Calculated properties

Crystal & Space group & Case & Theory & Remark & Result & lab value \\
\hline
AsClGa$_{2}$ & Pmn2$_{1}$ & +1% biaxial strain in the (001) plane & HSE06@PBE & - & calculated smallest direct gap 1.521 eV & - \\
Al$_{2}$InO$_{6}$Sc & R3 & - & PBE & doubtful & hole mass (harmonic mean over directions) 5.234 m_e & - \\
AsHLi$_{4}$ & I4$_{1}$/a & -1.5% uniaxial strain along [001] & PBEsol & - & mean transverse strain 0.456 % & - \\
Ge$_{2}$Sb$_{2}$Te$_{5}$ & Cm & +3.6% biaxial strain in the (100) plane & PET-OMAD-S (machine-learned potential) & - & volume 31.6 Å³/atom & - \\
CaF2-type NiSi$_{2}$ & - & - & r2SCAN & - & volume 13.0 Å³/atom & volume 13.17 Å³/atom (diffraction) \\
rock-salt CaSe & Fm-3m & - & r2SCAN & - & volume 26.1 Å³/atom & - \\
HfSSe & P2/m & -1.5% biaxial strain in the (100) plane & PBE+D3(BJ) & - & energy relative to the unstrained cell 5.330 meV/atom; mean in-plane stress, positive in tension -2.461 GPa & - \\
C49 HfSi2 & Cmcm & - & vdW-DF & - & density of states within about 0.2 eV of the Fermi level 0.295 states/eV per atom & - \\